GGA-PBE run on Mo2C (space group Pbcn) finished: a-axis lattice constant = 4.747 Å, unit-cell parameter b = 6.051 Å, lattice constant c = 5.215 Å, crystal density = 9.041 g/cm3, average nearest-neighbor distance = 2.100 Å, minimum nearest-neighbour distance = 2.100 Å [lab value: a = 4.737, b = 6.032, c = 5.202 Å (powder XRD, on the paper's own axes), density 9.18 g/cm³ (orthorhombic, 298 K)]
GGA-PBE run on C54 TiSi2, substitutional Nb on the Ti site (Nb_Ti), on 1 of 12 sublattice sites finished: a-axis lattice constant = 4.812 Å, unit-cell parameter b = 8.272 Å, lattice constant c = 8.570 Å, ⟨d⟩ from the doped site to its 10 NNs = 2.706 Å, change in average atomic volume = 0.331 %